Computed values

| crystal | symmetry | system | experimental value | method | remark | result |
|---|---|---|---|---|---|---|
| TaMoIn6 | P4/mmm | +1.5% biaxial strain in the (100) plane | - | GGA-PBE | doubtful | density of states within about 0.2 eV of the Fermi level 0.309 states/eV per atom; spin polarisation near the Fermi level 25.31 % |
| KBiHf2O6 | Amm2, No. 38 | initial space group Amm2 | - | HSE06@PBE | - | theoretical smallest direct gap 5.260 eV |
| CaV2O6 | C2/m, No. 12 | - | a = 10.049, b = 3.671, c = 7.033 Å (powder XRD, on the paper's own axes) | GGA-PBE | - | lattice constant a 10.82 Å; lattice constant b 3.657 Å; lattice constant c 7.258 Å; density 2.800 g/cm³; mean distance to the nearest neighbour 1.791 Å; β of the conventional cell 100.7 ° |
| Sr2ZrRuO6 | I4/m, No. 87 | under biaxial strain of +2% in the (001) plane | - | GGA-PBEsol | - | lattice constant a 5.742 Å; lattice constant c 7.989 Å; density 5.844 g/cm³; mean distance to the nearest neighbour 2.122 Å; shortest distance from O to its first shell of neighbours 1.955 Å; longest distance from O to its first shell of neighbours 2.097 Å |